Computed values

We ran DFT-PBEsol on Sr2ZrTiO6 in P4/mmm and found that its mass per unit volume is 5.272 g/cc, its average nearest-neighbor distance is 2.140 Å, its lattice constant a is 5.658 Å, its c-axis lattice parameter is 4.037 Å and its ⟨d⟩ from the Sr site to its 12 NNs is 2.838 Å.
When Y2Ga2AlN5 in R-3m is calculated with DFT-PBEsol, the mass per unit volume is 6.178 g/cc, the average nearest-neighbor distance is 2.198 Å, the lattice constant a is 3.187 Å, the c-axis lattice parameter is 37.98 Å and the ⟨d⟩ from the Y site to its 6 NNs is 2.330 Å.
We ran DFT-PBE on K2MgMnF6 in C2/m and found that its mass per unit volume is 3.122 g/cc, its average nearest-neighbor distance is 2.203 Å, its lattice constant a is 11.33 Å, its b-axis lattice constant is 3.227 Å, its c-axis lattice parameter is 7.893 Å and its conventional unit cell angle β is 90.13 deg.
We ran DFT (LDA) on dhcp aluminum and found that its mass per unit volume is 2.823 g/cc, its average nearest-neighbor distance is 2.819 Å, its lattice constant a is 2.819 Å, its c-axis lattice parameter is 9.224 Å and its ⟨d⟩ from the Al site to its 12 NNs is 2.821 Å. Experimentally, Al (cubic, Fm-3m) has a density of 2.7 g/cm³ (293 K).
We ran rev-vdW-DF2 on tin carbide in Imm2 and found that its mass per unit volume is 6.075 g/cc, its average nearest-neighbor distance is 2.023 Å, its lattice constant a is 2.867 Å, its b-axis lattice constant is 3.502 Å, its c-axis lattice parameter is 21.35 Å and its mean distance between the Sn site and its first-shell neighbors is 2.262 Å.
When Ni2WSn in Fm-3m is calculated with DFT-PBEsol, the mass per unit volume is 12.58 g/cc, the average nearest-neighbor distance is 2.621 Å, the lattice constant a is 6.053 Å and the ⟨d⟩ from the W site to its 8 NNs is 2.621 Å.
When BaGaSnH in P3m1 is calculated with DFT-PBE, the mass per unit volume is 5.505 g/cc, the average nearest-neighbor distance is 2.235 Å, the lattice constant a is 4.598 Å, the c-axis lattice parameter is 5.385 Å and the ⟨d⟩ from the Ba site to its 3 NNs is 2.696 Å.
We ran DFT-PBE on RbCd2AsS in I-4m2 and found that its mass per unit volume is 4.174 g/cc, its average nearest-neighbor distance is 2.702 Å, its lattice constant a is 4.700 Å, its c-axis lattice parameter is 15.03 Å and its ⟨d⟩ from the S site to its 2 NNs is 2.508 Å.
We ran r2SCAN+D3(BJ) on HfPtS4 in P2/m and found that its mass per unit volume is 6.747 g/cc, its average nearest-neighbor distance is 2.439 Å, its lattice constant a is 5.783 Å, its b-axis lattice constant is 3.594 Å, its c-axis lattice parameter is 5.945 Å and its conventional unit cell angle β is 91.66 deg.
When PdPtNi2 in Cmmm is calculated with DFT-PBEsol, the mass per unit volume is 13.69 g/cc, the average nearest-neighbor distance is 2.596 Å, the lattice constant a is 5.344 Å, the b-axis lattice constant is 7.127 Å, the c-axis lattice parameter is 2.668 Å and the ⟨d⟩ from the Pd site to its 12 NNs is 2.621 Å.
We ran DFT-r2SCAN on AgSbO3 in R-3c and found that its mass per unit volume is 7.740 g/cc, its average nearest-neighbor distance is 2.065 Å, its lattice constant a is 5.514 Å, its c-axis lattice parameter is 13.57 Å and its ⟨d⟩ from the Sb site to its 6 NNs is 2.000 Å.
When SiGe in R3m is calculated with DFT-PBE, the mass per unit volume is 3.807 g/cc, the average nearest-neighbor distance is 2.410 Å, the lattice constant a is 3.960 Å, the c-axis lattice parameter is 38.81 Å and the ⟨d⟩ from the Ge site to its 4 NNs is 2.441 Å.
We ran DFT-PBEsol on NbIrAl2 in I-4m2 and found that its mass per unit volume is 9.313 g/cc, its average nearest-neighbor distance is 2.720 Å, its lattice constant a is 3.846 Å, its c-axis lattice parameter is 8.173 Å and its ⟨d⟩ from the Ir site to its 12 NNs is 2.777 Å.
When BaSnHf2O6 in Pmm2 is calculated with DFT-r2SCAN, the mass per unit volume is 8.232 g/cc, the average nearest-neighbor distance is 2.153 Å, the lattice constant a is 4.144 Å, the b-axis lattice constant is 8.285 Å, the c-axis lattice parameter is 4.165 Å and the ⟨d⟩ from the Sn site to its 4 NNs is 2.379 Å.
We ran DFT-PBE on IrPtAgAl in P4mm and found that its mass per unit volume is 14.01 g/cc, its average nearest-neighbor distance is 2.683 Å, its lattice constant a is 2.867 Å and its ⟨d⟩ from the Ir site to its 12 NNs is 2.744 Å.
When MgZnAl4O8 in F-43m (+2.25% biaxial strain in the (001) plane) is calculated with DFT-PBE, the mass per unit volume is 3.886 g/cc, the average nearest-neighbor distance is 1.927 Å, the shortest O nearest-neighbour distance is 1.916 Å, the maximum first-shell O–neighbour separation r_max is 1.990 Å and the strain perpendicular to the (001) plane is -2.440 %.
We ran DFT-PBE on W2Ti in Fmmm and found that its mass per unit volume is 14.22 g/cc, its average nearest-neighbor distance is 2.740 Å, its lattice constant a is 3.172 Å, its b-axis lattice constant is 4.531 Å, its c-axis lattice parameter is 13.51 Å and its ⟨d⟩ from the Ti site to its 8 NNs is 2.766 Å.
We ran PBE+D3(BJ) on tin tetrachloride in P2/c and found that its mass per unit volume is 3.180 g/cc, its average nearest-neighbor distance is 2.414 Å, its lattice constant a is 6.350 Å, its b-axis lattice constant is 7.261 Å, its c-axis lattice parameter is 6.219 Å and its conventional unit cell angle β is 108.4 deg.
When WSbI in P-6m2 is calculated with rev-vdW-DF2, the mass per unit volume is 9.934 g/cc, the average nearest-neighbor distance is 2.810 Å, the lattice constant a is 3.370 Å, the c-axis lattice parameter is 14.70 Å and the ⟨d⟩ from the Sb site to its 3 NNs is 2.797 Å.
When wurtzite boron phosphide is calculated with DFT (LDA), the mass per unit volume is 3.048 g/cc, the average nearest-neighbor distance is 1.943 Å, the lattice constant a is 3.164 Å, the c-axis lattice parameter is 5.251 Å and the ⟨d⟩ from the B site to its 4 NNs is 1.948 Å. As measured, BP (cubic, F-43m) has a density of 2.97 g/cm³.
We ran DFT-PBE on TaNbC in P21/m and found that its mass per unit volume is 11.25 g/cc, its average nearest-neighbor distance is 2.195 Å, its lattice constant a is 4.973 Å, its b-axis lattice constant is 3.130 Å, its c-axis lattice parameter is 10.85 Å and its conventional unit cell angle β is 90.01 deg.
When monoclinic LaTaO4 in P21/c is calculated with DFT-PBE, the mass per unit volume is 7.613 g/cc, the average nearest-neighbor distance is 2.040 Å, the lattice constant a is 7.764 Å, the b-axis lattice constant is 5.590 Å, the c-axis lattice parameter is 7.863 Å and the conventional unit cell angle β is 101.1 deg. Measurements on it find a = 7.63, b = 5.579, c = 7.822 Å (monoclinic P21/c, ceramic, 303 K, powder diffraction, on the paper's own axes).
When TiW in Pmmn is calculated with DFT-PBEsol, the mass per unit volume is 12.03 g/cc, the average nearest-neighbor distance is 2.621 Å, the lattice constant a is 2.621 Å, the b-axis lattice constant is 4.611 Å, the c-axis lattice parameter is 5.295 Å and the ⟨d⟩ from the W site to its 12 NNs is 2.851 Å.
We ran DFT-PBEsol on stannite Cu2HgGeS4 and found that its mass per unit volume is 5.624 g/cc, its average nearest-neighbor distance is 2.300 Å, its lattice constant a is 5.463 Å, its c-axis lattice parameter is 10.46 Å and its ⟨d⟩ from the Hg site to its 4 NNs is 2.548 Å. In the lab, Cu2HgGeS4 (I-42m) shows a density of 5.5339 g/cm³ (tetragonal, low-temperature modification, X-ray density) and a = 5.48, c = 10.532 Å (powder X-ray diffraction).